First-principles data

(10-12) ZrCu2P2 surface (P-3m1, trigonal); r2SCAN meta-GGA; electron work function 4.4 eV
HfVGe (I4/mmm, tetragonal); r2SCAN meta-GGA; crystal elongation from the Wulff construction 1.01; flatness of the equilibrium crystal habit 1; ⟨γ⟩_Wulff 2.09 J/m^2; formation energy ΔE_f for a 5 nm crystallite -0.410 eV per atom; Wulff crystal sphericity 0.93
CdGeP2 chalcopyrite; G0W0 with spin-orbit coupling; calculated band gap 1.6 eV [measured: band gap = 1.7 eV (single crystal, absorption edge and electroreflectance)]
Tl4V2O7 (P-3m1), (20-21) surface; r2SCAN meta-GGA; E_surf 0.3 J/m^2
ordered CdTe0.8S0.2 (Imm2, orthorhombic); r2SCAN+rVV10; bulk modulus B 45 GPa
Ti8CN2 (C2/m, monoclinic); r2SCAN meta-GGA; net magnetic moment μ 0.0 μB per atom
Cu2HgGeTe3S (Cm, monoclinic); r2SCAN+rVV10; rigidity modulus 23 GPa; Young's modulus 61 GPa
(100) Zn4P6ON12 surface (I-43m, cubic), atoms: as cut; r2SCAN+rVV10; ionization potential (semilocal DFT) 6.09 eV; depth of the conduction band minimum below the vacuum level in semilocal DFT 2.61 eV
Ta2VC3 (P-3m1, trigonal); r2SCAN meta-GGA; rigidity modulus 222 GPa; Young's modulus 533 GPa
(01-12) 3R-CuInO2 surface; the study of adsorption in HSE06 (starting from r2SCAN's structures); energy of adsorption of OH from the Heyd–Scuseria–Ernzerhof (HSE06) functional 0.64 eV
AlB2-type YbB2; r2SCAN meta-GGA (remark: the magnetic order is undecided); site magnetic moment (max.) 0.39 μ_B; saturation magnetization 0.00 T; spin polarization ratio at the Fermi energy (absolute value) 0.00 %; E(lowest non-FM order) − E(FM) -1 meV per magnetic atom
Ca16Sn15SbO48 (P-1, triclinic); r2SCANh; calculated band gap 0.0 eV
BaZn(SeO3)2 (P21/c); r2SCAN meta-GGA; volume 16 Å3/atom
(20-1) MnIr5 surface (P2/m, monoclinic); r2SCAN meta-GGA; electron work function 5.3 eV
NaMnAs (P4/nmm); r2SCAN meta-GGA; enthalpy of formation -0.7 eV per atom
ordered In0.75Al0.25P (P-4m2, tetragonal); r2SCAN meta-GGA; rigidity modulus 38 GPa; Young's modulus 97 GPa